Simulation summary

## PoGa2Te4 in No. 87
HSE results
theoretical lowest direct band-gap energy E_dir: 1.845 eV

## Cu2CdSnSTe3 in No. 8, at 0.5 GPa
HISS+SOC results
theoretical electronic band gap: 1.07 eV

## Hf3N4 in C2/m, -1.5% biaxial strain in the (001) plane
HSE12s results
theoretical electronic band gap: 1.88 eV
measured: unstrained Hf3N4 (cubic (c-Hf3N4), I-43d): band gap 1.8 eV

## ZnGePAs in No. 8
vdW-DF-cx results
theoretical electronic band gap: 0.00 eV

## NaBaAs in No. 187
GGA-PBEsol results
bulk modulus B: 31 GPa

## Ba2In2O5 in No. 14
HSE results
theoretical lowest direct band-gap energy E_dir: 3.544 eV
measured: Ba2In2O5 (Ima2): optical gap 2.94 eV (at an unstated temperature, by diffuse reflectance spectroscopy, on a polycrystal)

## GdCuMnGe2 in I-4m2, -2.4% biaxial strain in the (100) plane
GGA-PBEsol results
atomic volume: 16.3 Å^3/atom

## Sr4OSe3 in No. 47
r²SCAN results
density: 4.545 g/cm³
avg. NN distance rNN: 2.920 Å
a-axis lattice constant: 4.192 Å
b: 6.112 Å
unit-cell edge length c: 8.604 Å
average distance from the O site to its 6 nearest neighbors: 2.877 Å

## KAgPtF6 in P312
HSE results
theoretical electronic band gap: 4.12 eV

## MgCd2Hg2Se5 in No. 119, -2.4% [110] uniaxial strain
r²SCAN results
atomic volume: 28.5 Å^3/atom

## Sn2ZrF8 in No. 12
DD-RSH-CAM results
theoretical electronic band gap: 6.78 eV

## MgLuCu3Ag in R3m
HSE12s results
theoretical electronic band gap: 0.00 eV